First-principles data

A15 Mo$_3$Al (#223) by optB88-vdW => formation energy -0.2 eV/atom
SrAl$_2$O$_4$ (strontium aluminum oxide) (#4) by r²SCAN+D3 => formation energy -3.4 eV/atom [experiment: formation enthalpy -3.442 eV/atom (298 K, Barin's thermochemical tables)]